Na2Li2SnO4 [C2/m] by PBEsol => formation enthalpy -1.79 eV per atom
CaMg2Bi2 [P-3m1] by r²SCAN => lowest optical phonon frequency at Γ (imaginary shown as negative) 58.64 cm^-1, lattice thermal conductivity at 300 K, averaged over x, y and z 4.766 W/mK, κL perpendicular to c at 300 K 4.821 W/mK, κL along the c axis at 300 K 4.657 W/mK, lattice thermal conductivity (κxx + κyy + κzz)/3 at 300 K with one isotope per element 4.795 W/mK; vs measured: thermal conductivity 2.9 W/(m K) (polycrystal, 302 K, less the electrons' part), thermal conductivity 2.91 W/(m K) (polycrystal, 295 K, less the electrons' part, measured total less Wiedemann-Franz electronic part)